Calculated properties

cubic sodium antimonide by DFT-r2SCAN → calculated minimum vertical band gap 1.197 eV; vs lab value: Na3Sb (α, P63/mmc): band gap = 1.1 eV
ordered AlP$_{0.8}$As$_{0.2}$ (I-4m2, tetragonal) by DFT-r2SCAN → calculated minimum vertical band gap 1.971 eV
KSr2O6I (R-3) by DFT-HSE06 → calculated minimum vertical band gap 5.056 eV
CsAgH2I4 (I422) by TPSSh → calculated minimum vertical band gap 1.794 eV
ordered SnS$_{0.2}$Te$_{0.8}$ (C2/m, monoclinic) by DFT-HSE06 (remark: doubtful: the gap is so narrow that the bands may be crossed or inverted) → calculated minimum vertical band gap 0.173 eV
Mg$_3$CdZn$_4$S$_8$ (P3m1, trigonal) by DFT-HSE06 → calculated minimum vertical band gap 2.914 eV
Li3MoO3F3 (R3), -1% biaxial strain in the (0001) plane by mTASK → calculated minimum vertical band gap 5.329 eV
SbNO (I212121) by DFT-PBEsol → calculated minimum vertical band gap 1.305 eV
cubic cesium silver bismuth chloride, (001) biaxial strain, ε$_∥$ = -2.4%, ε$_⊥$ = 0 by PBE0 → calculated minimum vertical band gap 4.445 eV
Au$_2$GaAlO$_4$ (Pmma, orthorhombic) by DFT-HSE06 → calculated minimum vertical band gap 1.492 eV
BaBi$_2$Al$_2$O$_7$ (R32, rhombohedral) by DD-PBE0 → calculated minimum vertical band gap 5.898 eV
MgBeGe2P4 (I-4), -3.6% biaxial strain in the (001) plane by r2SCANh → calculated minimum vertical band gap 2.150 eV, E$_{strain}$ 22.38 meV/atom, avg. in-plane stress (+ = tension) -5.324 GPa
Li$_2$CdZnAs$_2$ (R3m, rhombohedral), cell parameters taken from Li$_2$CdZnP$_2$ by DFT-HSE06 → calculated minimum vertical band gap 1.462 eV
Ba$_2$TlIO$_6$ (R3, rhombohedral), cell parameters taken from Sr$_2$TlIO$_6$ by RS-DDH → calculated minimum vertical band gap 3.649 eV
CsK2BiO4 (I-42m), at 5 GPa by DFT-HSE06 → calculated minimum vertical band gap 3.513 eV
PbAt$_2$ (P6$_3$mc, hexagonal) by DFT-HSE06 → calculated minimum vertical band gap 2.114 eV
CsRbH$_2$S$_2$ (Pm, monoclinic) by DD-PBE0 → calculated minimum vertical band gap 5.817 eV
Ag$_2$CdGeTe$_2$Se$_2$ (C2, monoclinic) by HSE12 → calculated minimum vertical band gap 1.002 eV
KTaO3 (Pm-3m) by QSGW → calculated minimum vertical band gap 5.317 eV; vs lab value: smallest direct gap = 4.35 eV (single crystal, spectroscopic ellipsometry)
monoclinic tungsten trioxide (P2$_1$/c, monoclinic) by r2SCAN0+SOC (remark: doubtful: this method may have relaxed the cell to another structure than the given one) → calculated minimum vertical band gap 3.894 eV; vs lab value: smallest direct gap = 3.5 eV (direct optical gap, photoelectrochemical)
H-lanthanum borate (P2$_1$/m, monoclinic) by DFT-PBEsol → calculated minimum vertical band gap 4.511 eV
Ga$_4$As$_2$BiP (I-4, tetragonal) by HSE12s → calculated minimum vertical band gap 0.782 eV
zinc indium selenide (P-42m, tetragonal), (001) plane strained biaxially by +2% by HISS → calculated minimum vertical band gap 2.168 eV, E$_{strain}$ 3.900 meV/atom, avg. in-plane stress (+ = tension) 1.115 GPa; vs lab value: unstrained ZnIn2Se4 (alloy, I-42m): smallest direct gap = 1.82 eV
Ca$_2$AsPS$_6$ (R3, rhombohedral) by HSE12 → calculated minimum vertical band gap 3.878 eV
K$_2$CdSiS$_4$ (C2, monoclinic) by DD-RSH-CAM → calculated minimum vertical band gap 4.864 eV
ramsdellite titanium dioxide, pressure: 5 GPa by DFT (LDA) → calculated minimum vertical band gap 2.670 eV; vs lab value: TiO2 (anatase, I41/amd) at ambient pressure: smallest direct gap = 3.5 eV
SnSbO$_2$I (I4mm, tetragonal) by GW (G0W0 from PBEsol) → calculated minimum vertical band gap 2.368 eV
monoclinic SiAs (C2/m) by r2SCAN+D3(BJ) → calculated minimum vertical band gap 1.306 eV; vs lab value: band gap = 1.45 eV (powder, diffuse reflectance)
Zr$_4$N$_4$At$_3$Br (Fmm2, orthorhombic) by HSE06+D3(BJ) → calculated minimum vertical band gap 1.702 eV
alpha-zinc pyrovanadate (C2/c, monoclinic) by DFT-HSE06 → calculated minimum vertical band gap 4.151 eV
CaGe3S4 (Pm), +1.2% biaxial strain in the (010) plane by GW (G0W0 from r2SCAN) → calculated minimum vertical band gap 1.143 eV
CaGa$_2$SiN$_4$ (I-42m, tetragonal), pressure: 3 GPa by r2SCAN+D3(BJ) → calculated minimum vertical band gap 2.731 eV